Calculated properties

We ran WC on orthorhombic Sc2WBiO8 (Cmmm, #65) (remark: doubtful: it includes the strain energy of another functional's geometry) and found that its E_f is -2.5 eV atom⁻¹.

We ran HSE12 on orthorhombic silver aluminate and found that its calculated max. energy gap near E_F is 2.874 eV and its calculated ε(lowest unoccupied) − ε(highest occupied) is 2.874 eV. Experimentally, it has a band gap of 2.95 eV (orthorhombic β).

When Ge_Mn in L12 MnPt3 (Pm-3m, #221) (1 out of 8) is calculated with PBEsol, the DOS within ~0.4 eV of E_F is 0.804 states/eV per atom, the spin polarization near E_F is 32.99 %, the cell spin magnetic moment is 29.51 μ_B and the largest atomic spin magnetic moment is 3.761 μ_B.

We ran HSE06 on neutral V_Mo in a sheet of CoTeMoO6 (36 atoms per supercell) (remark: not the ground state; doubtful) and found that its IP is 7.5 eV.

We ran r2SCAN on tetragonal Zr5AgIn4(1 0 1) (P4/mmm, #123) (9.2 Å thick film) and found that its DOS within ~0.2 eV of E_F is 0.828 states/eV per atom.

When KLi2Sb (R3m) is calculated with PBEsol, the calculated max. energy gap near E_F is 0.401 eV and the calculated ε(lowest unoccupied) − ε(highest occupied) is 0.401 eV.

When monoclinic AgZnGaSe3(0 1 0) (Cm, #8) (10.0 Å thick film) is calculated with PBEsol, the IP is 5.5 eV.

When delta-AuSn is calculated with r2SCAN, the V/N is 23 Å^3/atom. Measurements on it find a volume of 22.35 Å³/atom (diffraction).

We ran r²SCAN+SOC on neutral Nb_Hf (next to 2 C and 4 N) in tetragonal Hf2Nb2CN3 (P4/mmm, #123) (32 atoms per supercell) and found that its DOS within ~0.4 eV of E_F is 0.382 states/eV per atom.

We ran LDA on cotunnite-type ZrO2 (Pnma) (remark: doubtful: it includes the strain energy of another functional's geometry) and found that its E_f is -3.9 eV atom⁻¹. In the lab, ZrO2 (phase not stated) shows a formation enthalpy of -1090 kJ/mol (298 K).

When tetragonal BaGaAlTe4 (P4/nbm, #125) is calculated with r2SCAN, the conduction-band effective mass is 0.29 m₀.

We ran SevenNet-0 (machine-learned potential) on rhombohedral BaNiCu2 (R3m, #160) and found that its bulk modulus is 43 GPa.